AlNbO4 in Pnc2, +2.4% uniaxial strain along [100] / HSE06 / V/N 10.1 Å³ per atom
tetragonal LaPtAs in No. 109, +1.5% isotropic strain within the (110) plane / PBEsol / V/N 22.4 Å³ per atom
monoclinic BiSAt in No. 11, ε_[100] = +1.5%, uniaxial / rVV10 / V/N 36.9 Å³ per atom
cubic SrPdCd4 in No. 216 / PBEsol / V/N 21.6 Å³ per atom
Cs3TlF4 in R3m / PET-MAD-S 1.6 (machine-learned potential) / V/N 26.3 Å³ per atom
hexagonal hafnium diboride / SOGGA / V/N 9.7 Å³ per atom [measured: volume 9.90 Å³/atom (diffraction)]
orthorhombic La2AlSi2 in No. 71 / PET-MAD-S 1.6 (machine-learned potential) / V/N 23.3 Å³ per atom
orthorhombic Sr4Ir2Pt2C3N in No. 69 / HSE06 / V/N 19.5 Å³ per atom